We ran PBEsol+SOC on CeSF (space group P4/nmm, tetragonal) and found that its density of states within about 0.2 eV of the Fermi level is 2.256 states/eV per atom, its largest spin moment on one atom is 0.807 μB and its largest orbital moment on one atom, in size is 0.915 μB. We ran HSE03 on ThK₄O₄ (space group C2/m, monoclinic) and found that its elastic Debye temperature is 250.9 K. When Fe₃B (space group I4̄2m, tetragonal) (-3% equibiaxial strain in (001)) is calculated with PBEsol, the volume is 8.8 Å³/atom. We ran TASK on Al7Sb5As2 (space group R3m) and found that its hole mass (harmonic mean over directions) is 0.300 m_e. When Hf3Pd2Al3 (space group P-62m) is calculated with r2SCAN-L, the density of states within about 0.2 eV of the Fermi level is 0.561 states/eV per atom. We ran PBEsol+DMFT on YVNi4 (space group F-43m) (remark: not the ground state) and found that its largest lasting moment of a d shell in the paramagnet is 2.786 μB and its largest instantaneous moment of a d shell is 3.095 μB. We ran HSE06 on Cu₂SrSe₄ (space group I4₁/a, tetragonal) (+1.2% equibiaxial strain in (001)) and found that its computed band gap is 0.00 eV. When Pd₅MnSi (space group P4/mmm, tetragonal) (+3.6% equibiaxial strain in (001)) is calculated with LDA, the volume is 14.6 Å³/atom. When Mo₃Hf₄ (space group R3̄m, rhombohedral) is calculated with PBEsol (remark: without LO-TO splitting), the highest zone-center phonon is 180 cm-1. When In₂Y₂La₂O (space group I4/mmm, tetragonal) is calculated with SG4, the volume is 26.4 Å³/atom. We ran vdW-DF-C09 on Ga2IBr (space group C2/m) (remark: doubtful) and found that its electron effective mass is 0.13 m_e. We ran PBEsol on Th3P4-type La₃S₄ and found that its bulk modulus is 85 GPa. In the lab, it shows a bulk modulus of 71.3 GPa (experimental value quoted in Table 1). We ran rVV10 on SnMo₂WSe₈ (space group P3m1, trigonal) (cell parameters taken from WMo₂VSe₈) and found that its density of states within about 0.4 eV of the Fermi level is 0.235 states/eV per atom. We ran PBEsol on CaInF6 (space group Fm-3m) (+3% biaxial strain in the (001) plane) and found that its volume is 20.9 Å³/atom. We ran MACE-MPA-0+D3(BJ) (machine-learned potential) on Th₂NAsO (space group Cm, monoclinic) and found that its transverse speed of sound in a polycrystal is 2.603 km/s and its elastic Debye temperature is 320.8 K. When Ti6PtAl2 (space group P-62m) (on the lattice of Hf6PtAl2) is calculated with PBEsol+DMFT, the largest lasting moment of a d shell in the paramagnet is 0.366 μB, the largest instantaneous moment of a d shell is 1.718 μB and the mass enhancement of the quasiparticles is 1.324.